Formula; Space group; System; Method; Remark; Result; experimental value
As3 Ga3 In1 Sb1; R3m; neutral vacant antimony site, 32 atoms per supercell, pure elements as reference; SevenNet-l3i5 (machine-learned potential); -; E_f 0.32 eV; -
Al4 Nb1 Ni2 Ru3; Amm2; neutral vacant niobium site, cell size N_atoms = 40; DFT-r2SCAN; -; DOS within ~0.4 eV of EF 0.306 states/eV per atom; -
B2 FeSi; -; -; MACE-MPA-0 (machine-learned potential); -; bulk modulus 348 GPa; bulk modulus 225 GPa (powder, experimental equation of state to 67 GPa)
Pt1 Ta1; P4/mmm; -; LDA (VWN); -; "DOS within ~0.2 eV of EF 0.564 states/eV per atom; avg. Fermi velocity vF 6.410 10⁵ m/s"; -
Au7Cu2; P-31m; Zn substituting for Au (next to 6 Au and 6 Cu), 1 in 21; r2SCAN+SOC; doubtful: it includes the strain energy of another functional's geometry; substitutional energy -0.38 eV; -
Cu2 Pd3; I4/mmm; -; vdW-DF3-opt2; -; cell volume per atom 13.6 Å³/atom; -
Br1 Cl5 Cs2 Os1; I4mm; -; DFT-PBEsol; -; cell volume per atom 29.7 Å³/atom; -
Ge7 La4 Ni6 Pt2 Si1; I-42m; -; HISS; -; calculated bandgap energy 0.00 eV; -
Ag2 Mg1 S4 Si1; I-42m; (100) face, film 13.7 angstroms in thickness; DFT-HSE06; -; VBM depth below vacuum 6.91 eV; -
Au5 Hf1; C2/m; -; DFT-PBEsol; -; lowest ω_opt(Γ) (< 0 if imaginary) 58.94 cm^-1; -
Co2 V2 Zn1; P4/mbm; (101) face, film 9.9 angstroms in thickness; DFT-r2SCAN; -; WF 3.94 eV; -
Pb4 S5 Se2 Sn3; Cm; neutral sulfur-on-lead antisite defect (site 1 of 4), cell size N_atoms = 42; DFT-r2SCAN; -; "average displacement of first-nearest-neighbor atoms away from the defect site 0.255 angstrom; greatest distance moved by any host atom 0.763 angstrom"; -
Pt2B; P63/mmc; Fe substituting for Pt, 1 in 16; DFT-HSE06; doubtful: it includes the strain energy of another functional's geometry; substitutional energy -0.01 eV; -
Heusler ScPd2Sn; Fm-3m; (110) surface, 9.2 Å film; DFT-r2SCAN; -; DOS within ~0.2 eV of EF 0.614 states/eV per atom; -
Be1 S1 Te1 Zn1; Cm; -; PET-OMat-S (machine-learned potential); -; cell volume per atom 21.4 Å³/atom; -
Sr5N2S2; C2/m; (010) surface, 9.7 Å film; optB88-vdW; -; calculated lowest direct band-gap energy E_dir 0.696 eV; -